DFT results

| Compound | Space group | Case | lab value | Functional | Result |
|---|---|---|---|---|---|
| ClCu3S3Te | R3m, #160 | - | a = 7.35, c = 10.387 Å (diffraction) | r2SCAN | lattice constant a 7.337 Å; lattice constant c 10.29 Å |
| C6Si5Sn | P31m, #157 | Ge-on-Si substitution (GeSi) (site 2 of 2), 1 in 15 | - | r2SCAN | lattice constant a 5.476 Å; lattice constant c 5.185 Å; mean distance from the doped site to its 4 nearest neighbours 1.990 Å; change in volume per atom 0.773 % |
| sodium chromium selenide (NaCrSe2) | R-3m, #166 | - | a = 3.71, c = 20.29 Å (NaHF2 type, hexagonal axes) | r2SCAN | lattice constant a 3.759 Å; lattice constant c 20.24 Å |
| FeCo2Ni | Cmmm | Al substituting for Ni, 12.5% Al | - | PBE | lattice constant a 5.026 Å; lattice constant b 7.102 Å; lattice constant c 2.500 Å; mean distance from the doped site to its 12 nearest neighbours 2.543 Å; change in volume per atom 0.628 % |
| Ge2SeTe | Cm | - | - | r2SCAN | lattice constant a 7.655 Å; lattice constant b 4.064 Å; lattice constant c 6.990 Å; density 5.655 g/cm³; mean distance to the nearest neighbour 2.666 Å; β of the conventional cell 108.2 ° |
| CGe6Si7 | R3m, #160 | - | - | PBEsol | lattice constant a 3.813 Å; lattice constant c 65.55 Å |
| In3GaSe3S | P3m1 | Cd substituting for Ga, under -1.6% of biaxial strain in the (0001) plane (on the ordered crystal's own axes), 1 in 4 | - | PBE+D3(BJ) | lattice constant a 3.863 Å; lattice constant c 16.29 Å; mean distance from the doped site to its 4 nearest neighbours 2.647 Å; change in volume per atom -1.179 % |
| GeN4Si2 | P2_1/m, #11 | - | - | LDA | lattice constant a 7.691 Å; lattice constant b 2.946 Å; lattice constant c 7.721 Å; density 4.036 g/cm³; mean distance to the nearest neighbour 1.737 Å; β of the conventional cell 119.6 ° |
| δ′-NNb | P6_3/mmc, #194 | - | a = 2.967, c = 5.538 Å (B8_1); NNb (phase not stated): density = 8.4 g/cm³ (298 K) | PBEsol | lattice constant a 2.957 Å; lattice constant c 5.506 Å; density 8.515 g/cm³; mean distance to the nearest neighbour 2.193 Å; mean distance from N to its 6 nearest neighbours 2.193 Å |
| C3GeSi4 | P6_3mc, #186 | - | - | PBEsol | lattice constant a 6.561 Å; lattice constant c 5.390 Å |
| GeSiN2O | Cm | Al substituting for Si, 1 in 6 | - | PBE | lattice constant a 5.717 Å; lattice constant b 9.252 Å; lattice constant c 5.077 Å; mean distance from the doped site to its 4 nearest neighbours 1.831 Å; change in volume per atom 2.610 % |
| S4SbTa | - | ultrathin sheet | - | PBE | lattice constant a 3.628 Å; lattice constant b 6.577 Å; mean distance to the nearest neighbour 2.501 Å; height between the outermost atoms 2.890 Å; mean distance from Ta to its 6 nearest neighbours 2.485 Å |
| ferroelectric LiTaO3 | R3c | Zn substituting for Li, 1 in 14 | - | r2SCAN | lattice constant a 5.149 Å; lattice constant c 13.82 Å; mean distance from the doped site to its 6 nearest neighbours 2.156 Å; change in volume per atom 0.589 % |
| BaCu intermetallic | P6_3/mmc, #194 | Pd-on-Cu substitution (PdCu) (site 2 of 2), 25% Pd | - | PBE | lattice constant a 4.526 Å; mean distance from the doped site to its 3 nearest neighbours 2.613 Å; change in volume per atom 1.690 % |
| SnSSe | P21/m | Sb substituting for Se, 1 in 8 | - | r2SCAN+D3(BJ) | lattice constant a 5.896 Å; lattice constant b 3.801 Å; lattice constant c 6.549 Å; mean distance from the doped site to its 3 nearest neighbours 2.904 Å; change in volume per atom -1.039 % |
| ordered SnS0.5Se0.5 | P2_1/m, #11 | - | - | rev-vdW-DF2 | lattice constant a 4.414 Å; lattice constant b 4.114 Å; lattice constant c 11.48 Å; density 5.550 g/cm³; mean distance to the nearest neighbour 2.698 Å; β of the conventional cell 90.07 ° |